Computed values

LiAlS2 (Pna21) | DD-r2SCANH | computed bandgap: 6.3 eV
Li2CuP (#216) | HSE06 | computed bandgap: 1.8 eV
SbCl5 (P63/mmc) | HSE06 | computed bandgap: 2.7 eV
RbSc2F7 (#65) | HSE06 | computed bandgap: 8.3 eV
Fr4SnPo2Se (#15) | HSE06 | computed bandgap: 2.0 eV
SrAl2O(BO3)2 (#167) | HSE06 | computed bandgap: 6.4 eV
InSe (#58) | r²SCAN | computed bandgap: 1.3 eV [experiment: InSe (hexagonal): band gap 1.32 eV (30 K)]
Fe2Be3Zn (P63/mmc) | PBE | computed bandgap: 0.0 eV
antifluorite Na2Po | HSE06 | computed bandgap: 2.0 eV
SrHf2O4F2 (P21/c) | HSE06 | computed bandgap: 5.9 eV
dolomite-type CaSn(BO3)2 | PBE | computed bandgap: 3.7 eV
InBr (#63) | HSE06 | computed bandgap: 1.2 eV [experiment: band gap 2.13 eV (single crystal, 2 K, wavelength-modulated absorption)]
Ir2TiGa (#139) | r²SCAN | computed bandgap: 0.0 eV
InVO4 (#63) | r²SCAN | computed bandgap: 3.6 eV
WMn2B2 (#65) | r²SCAN | computed bandgap: 0.0 eV
K2SnGeF6 (R3) | HSE06 | computed bandgap: 5.4 eV
NaMnRuBr6 (#149) | r2SCAN+U+rVV10 | computed bandgap: 0.3 eV
NaAgS (#63) | DD-RSH-CAM with spin-orbit coupling | computed bandgap: 3.0 eV
BeP2O5F2 (#199) | r²SCAN | computed bandgap: 7.5 eV
Y3Mg4Ga4 (#71) | PBE | computed bandgap: 0.0 eV
IrTeBr (R3m) | HSE06 | computed bandgap: 2.0 eV
CsH4F5 (Fdd2) | an optimally tuned hybrid with spin-orbit coupling | computed bandgap: 13.5 eV
KFe4Bi12 (#204) | r²SCAN | computed bandgap: 0.0 eV
SbHCl2 (#62) | r2SCAN+D4 | computed bandgap: 2.9 eV
WSe4 (#15) | HSE06 | computed bandgap: 0.0 eV
Pb2Lu2O5 (P21/m) | HSE06 | computed bandgap: 2.3 eV
NaV2O5F (#24) | HSE06 | computed bandgap: 3.0 eV
Na2CdSnS4 (#82) | HSE06 | computed bandgap: 3.0 eV
ScTa3S6 (#182) | r²SCAN | computed bandgap: 0.3 eV
PbFCl-type BaClF | HSE06 | computed bandgap: 6.8 eV
TlSrScF6 (#216) | r2SCAN0 | computed bandgap: 8.0 eV
BaZn(CO3)2 (P63/m) | DD-r2SCANH with spin-orbit coupling | computed bandgap: 8.0 eV